Formula & Symmetry & System & Functional & Remark & Result & lab value \\
\hline
Ca3Li & No. 221 & - & DFT-PBEsol & - & calculated band gap 0.00 eV & - \\
V2RhCoGe2 & Pmn21 & (100) surface, 5.6 Å film & vdW-DF-cx & - & work function 4.65 eV & - \\
SnSiGeO6 & P1 & - & vdW-DF & - & volume 14.9 Å³/atom & - \\
Hf4Se7Te & Pm & - & PBE+D3(BJ) & - & energy of formation -1.27 eV/atom & - \\
TiB & Pnma & - & PET-OMat-S (machine-learned potential) & - & energy of formation -0.84 eV/atom & formation enthalpy -160.25 kJ/mol (298 K) \\
Ga2Zn2K & No. 129 & (100)-oriented surface, d_slab = 4.4 Å & DFT-PBE & - & calculated band gap 0.00 eV & - \\
Hf2SeS3 & - & free-standing 2D crystal & PET-OMAD-S (machine-learned potential) & - & energy of formation -1.52 eV/atom & - \\
1T-HfSe2 & P-3m1 & - & DFT (LDA) & - & volume 23.2 Å³/atom & - \\
Hf2ZrS5Se & P3m1 & Cl substituting for Se, 1 in 4 & PBE+D3(BJ) & doubtful & net spin moment of the cell 0.246 μB; largest spin moment on one atom 0.020 μB & - \\
beta-gallium(II) sulfide & No. 194 & free-standing 2D crystal, 4 ML & DFT (LDA) & - & cleavage energy 0.14 J/m2 & - \\
Ba3Pb2Ge7 & C2/m & - & DFT (r2SCAN) & - & density 6.713 g/cm³; mean distance to the nearest neighbour 2.932 Å; lattice constant a 11.95 Å; lattice constant b 7.055 Å; lattice constant c 8.781 Å; β of the conventional cell 116.9 ° & - \\
InGaAlAs3 & Cm & (010) surface, 8.3 Å film & HSE06@PBE & - & ionization energy 5.45 eV & - \\
Pt2SSe3 & Pm & neutral Se vacancy (site 3 of 3), 24-atom cell & PBE+D3(BJ) & doubtful: the average over energy may be far from the value at the Fermi level itself, and can even change the other way & density of states within about 0.4 eV of the Fermi level 0.299 states/eV per atom & - \\
GaAl3In2Sc2O12 & No. 146 & - & SevenNet-0 (machine-learned potential) & - & shear modulus (Hill average) 78.42 GPa; Young's modulus (Hill average) 203.4 GPa; elastic constant C11 320.5 GPa; elastic constant C12 148.9 GPa; elastic constant C13 93.75 GPa; elastic constant C33 229.0 GPa & - \\
TiO2 (titanium dioxide) & No. 152 & (10-11)-oriented surface, d_slab = 3.9 Å & DFT-PBEsol & doubtful: it includes the strain energy of another functional's geometry & surface energy 0.57 J/m2 & TiO2 (rutile, P42/mnm): mean surface energy 2.2 J/m² (anhydrous surface) \\
IrWO6 & No. 123 & neutral W-on-Ir antisite (W_{Ir}), 32-atom simulation cell & DFT-PBEsol & - & density of states within about 0.4 eV of the Fermi level 0.373 states/eV per atom & - \\
NbAs2 (niobium diarsenide) & No. 139 & - & PET-OMat-S (machine-learned potential) & - & volume 17.1 Å³/atom & NbAs2 (C2/m): volume 18.01 Å³/atom (295 K, diffraction) \\
GeSiS4 & No. 82 & Cl-for-S substitution (Cl_{S}), substituted fraction x = 1/20 & DFT-PBEsol & - & lattice constant a 5.569 Å; lattice constant c 8.940 Å; mean distance from the doped site to its 2 nearest neighbours 2.469 Å; change in volume per atom 2.323 % & - \\
Zn2CaBa3N4 & No. 38 & - & DFT-PBE & doubtful & mean electronic relative permittivity 7.070; long-wavelength refractive index (mean over directions) 2.659 & - \\
Fe2Lu & No. 227 & Zn-for-Fe substitution (Zn_{Fe}), substituted fraction x = 1/16 & DFT-PBEsol & - & lattice constant a 7.047 Å; mean distance from the doped site to its 6 nearest neighbours 2.547 Å; change in volume per atom 1.621 % & - \\
Sn4Ag6Cd3Li3 & No. 8 & - & DFT-PBE & - & volume 19.9 Å³/atom & - \\
Ca2HfSnO6 & P21/c & - & DFT (LDA) & - & mean distance from Sn to its 6 nearest neighbours 2.055 Å; mean distance from Hf to its 6 nearest neighbours 2.052 Å & - \\
Co & Fm-3m & (001) surface, 19.1 Å film & RPBE & doubtful: it includes the strain energy of another functional's geometry & surface energy 2.99 J/m2 & Co (Fm-3m): mean surface energy 2.282 J/m² (high temperature, near melting point) \\
TiMoS4 & P-6m2 & - & r2SCAN+D3(BJ) & - & density of states within about 0.4 eV of the Fermi level 0.168 states/eV per atom & - \\
MnP-type zirconium monotelluride & - & (010)-oriented surface, d_slab = 3.8 Å & DFT-PBE & - & work function 3.81 eV & - \\
alpha-CV2 & - & - & DFT-PBEsol & - & lattice constant a 4.506 Å; lattice constant b 5.673 Å; lattice constant c 4.980 Å; density 5.944 g/cm³; mean distance to the nearest neighbour 1.990 Å; shortest distance between two atoms 1.990 Å & a = 4.57, b = 5.742, c = 5.026 Å (diffraction, on the paper's own axes); CV2 (hexagonal, P63/mmc): density 5.75 g/cm³ (theoretical (fully dense)) \\
MoSSe & - & P substituting for S in a sheet, 12.5% P & DFT-PBE & doubtful & electron affinity 5.48 eV & - \\
C54 titanium disilicide & No. 70 & (001)-oriented surface, d_slab = 6.3 Å & PW91 & doubtful: it includes the strain energy of another functional's geometry & surface energy 1.80 J/m2 & - \\
LiSbTi2O6 & No. 146 & - & PBE0 & - & calculated band gap 4.11 eV & - \\
SnNiAg2 & No. 31 & (100)-oriented surface, d_slab = 6.8 Å & PET-OMat-S (machine-learned potential) & - & surface energy 0.70 J/m2 & - \\
Al3Mg & No. 65 & neutral missing Mg atom (v_{Mg}), Al-rich environment, 32 atoms per supercell & PET-MAD-S 1.6 (machine-learned potential) & - & defect formation energy 0.69 eV & - \\
AlGa3As2P2 & No. 1 & Ge-for-Ga substitution (Ge_{Ga}) (site 3 of 3), substituted fraction x = 1/12 & DFT (r2SCAN) & - & lattice constant a 3.953 Å; lattice constant b 6.811 Å; lattice constant c 6.836 Å; mean distance from the doped site to its 4 nearest neighbours 2.471 Å; change in volume per atom 0.831 % & - \\